DFT results

FrO4Rb2Ta in I-42m (biaxially strained by -1% in the (001) plane) was studied in hybrid DFT (HSE06), where its calculated direct gap Eg,dir equals 4.849 eV.
TaNbMo in Imma (on the lattice of ZrNbMo) was studied in vdW-DF-C09, where its mean density of states in a window of roughly ±0.2 eV centred on EF equals 0.503 states/eV per atom.
AsAuCa2 in Fm-3m was studied in DFT-PBEsol, where its softest optical mode frequency at q = 0 (negative if unstable) equals 58.61 cm^-1, its mean phonon thermal conductivity κph at a temperature of 300 K equals 1.332 W/m·K and its mean phonon thermal conductivity κph at 300 K, excluding phonon-isotope scattering equals 1.336 W/m·K.
Pt3S6Se2Sn in P3m1 was studied in r2SCAN+D3(BJ), where its calculated band gap equals 0.59 eV.
Within SevenNet-0 (machine-learned potential), CHf2N3Ti2 in P-3m1 is found to have a volume per atom of 11.0 Å3/atom.
Ge2Hg2Sr in I4/mmm was studied in hybrid DFT (HSE06), where its volume per atom equals 24.8 Å3/atom.
GeSi3 in Pmmn (biaxially strained by +1.5% in the (001) plane) was studied in Tersoff (force field), where its volume per atom equals 21.0 Å3/atom.
Within MEAM (force field), CoFe2 in I4/mmm (under 16 GPa pressure) (remark: without LO-TO splitting) is found to have a top zone-centre optical mode of 323 cm^-1.
AlNiZnZr in P-6m2 was studied in hybrid DFT (HSE06), where its calculated band gap equals 0.00 eV.
Within DFT (r2SCAN), AsGa4In3P6 in R3m (biaxially strained by +1.5% in the (0001) plane) is found to have a softest optical mode frequency at q = 0 (negative if unstable) of 36.17 cm^-1.
NiCu2Sn4 in C2/m (+2% uniaxial strain along [001]) was studied in PET-OMat-S (machine-learned potential), where its softest optical mode frequency at q = 0 (negative if unstable) equals 59.10 cm^-1.
Cs2MgPbSe4 in I-42m was studied in PET-OMAD-S (machine-learned potential), where its softest optical mode frequency at q = 0 (negative if unstable) equals 49.51 cm^-1.
Ag3Ru in P-6m2 (constrained to the RuRh3 lattice) was studied in DFT-PBEsol (remark: doubtful), where its largest local spin magnetic moment μ_spin equals 0.405 Bohr magnetons.
CuIrNbPt in Pmmm was studied in HSE03, where its volume per atom equals 14.6 Å3/atom.
Ag2BGaSSe3 in P1 was studied in DFT (r2SCAN), where its ΔHf equals -0.38 eV per atom.
Within hybrid DFT (HSE06), Ba3CoO6 in C2/m (constrained to the Ba3IrO6 lattice) is found to have a magnetic moment per atom of 0.30 μ_B/atom.
Within PBEsol+D3(BJ), BrCsO4 in F-43m is found to have an electron effective mass m* of 0.66 mₑ.
MoN4Ti3 in Pmmm was studied in HISS, where its mean density of states in a window of roughly ±0.2 eV centred on EF equals 0.368 states/eV per atom.
Within DD-r2SCANH, Cs3F4Tl in R3m is found to have a calculated band gap of 7.24 eV.
MgNiZn5 in P4/mmm was studied in MACE-MPA-0 (machine-learned potential), where its volume per atom equals 16.0 Å3/atom.
Within AM05, GeSSnTe in R3m ((0001) plane strained biaxially by +2.4%, remaining dimensions unchanged) is found to have a calculated band gap of 0.28 eV.
ZrW2O8 (zirconium tungstate) in P-3m1 was studied in HSE06+D3 (remark: doubtful: two programs disagree under rVV10), where its volume per atom equals 16.8 Å3/atom. Experimentally, ZrW2O8 (P213) has a volume of 17.44 Å³/atom (diffraction).
Ga4Ge3SiTe4 in Cm was studied in vdW-DF, where its volume per atom equals 31.4 Å3/atom.
B1 zirconium nitride ((111) plane strained biaxially by -2.4%, remaining dimensions unchanged) was studied in hybrid DFT (HSE06), where its calculated band gap equals 0.00 eV. In the lab, unstrained ZrN (Fm-3m) shows a band gap of 0 eV (a metal, no gap).
Within optB86b-vdW, Cd2SSe in P3m1 is found to have a calculated band gap of 0.62 eV.
Within WC, CdZn6Se7 in R3m is found to have a calculated band gap of 0.90 eV.
Within HSEsol, AgInSe2 in R-3m (+0.75% uniaxial strain along [1-100]) (remark: doubtful) is found to have a calculated band gap of 0.29 eV. As measured, unstrained AgInSe2 (chalcopyrite, I-42d) has a band gap of 1.24 eV (direct).
Al4PAs2Sb in R3m was studied in DFT (r2SCAN) (remark: doubtful), where its lattice contribution to the c-axis thermal conductivity at 300 K equals 25.68 W/m·K.
Within DFT (r2SCAN), OV2 in P-3m1 is found to have a mean density of states in a window of roughly ±0.2 eV centred on EF of 0.649 states/eV per atom and an average band velocity magnitude at EF of 2.706 10⁵ m/s.
Within hybrid DFT (HSE06), AlB2-type vanadium diboride in P6/mmm is found to have a mean density of states in a window of roughly ±0.2 eV centred on EF of 0.304 states/eV per atom and an average band velocity magnitude at EF of 6.177 10⁵ m/s.
Within TM, zinc blende boron nitride (uniaxial [001] strain of +1.2%) is found to have a volume per atom of 5.9 Å3/atom. Experiment gives unstrained BN (F-43m) a volume of 5.91 Å³/atom (diffraction).
Within MACE-MPA-0 (machine-learned potential), GeO7Sc2Si in Cm is found to have a volume per atom of 12.3 Å3/atom.